First-principles data

Formula	Symmetry	System	observed	Functional	Calculated band gap [eV]
Al4NP2Sb	P-4m2	-1.6% biaxial strain in the (110) plane	-	hybrid DFT (HSE06)	0.86
Mg2CdSe3	Cc	-	-	hybrid DFT (HSE06)	2.91
ordered Ge0.25Si0.75C	P-4m2	-	-	N12-SX	2.19
Nb3WS8	R3m	-	-	rVV10	0.00
TiZrSnC	P6_3mc	-	-	PBEsol+DMFT	0.00
Ba2AgMg	Amm2	-	-	hybrid DFT (HSE06)	0.00
ZnCoP2O7	P1	-	-	hybrid DFT (HSE06)	4.83
Sb2Se2Te	R-3m	-2% uniaxial deformation along [11-20]	-	r2SCAN+D3(BJ)	0.48
Zn2SSe	P3m1	at 4 GPa	-	hybrid DFT (HSE06)	2.89
TaPt3	Pm-3m	-	-	HSE12	0.00
ordered CdS0.6Se0.2Te0.2	R3m	-	-	hybrid DFT (HSE06)	0.66
SrIn2O4 (strontium indate)	Pnma	-0.8% (001) biaxial strain	unstrained SrIn2O4 (tunnel structure, Pnma): band gap 3.6 eV	hybrid DFT (HSE06)	3.56
YBiO3	R-3	-	YBiO3 (defective fluorite-type cubic, Fm-3m): smallest direct gap 3.6 eV (film, spectroscopic ellipsometry and optical transmission)	SCAN0	4.79
Mg5S3Te2	I-4m2	-	-	r2SCANh	3.07
Y2CuGe	Amm2	-	-	r2SCAN-L	0.00
SrAu6F8	R-3	-	-	mTASK	0.31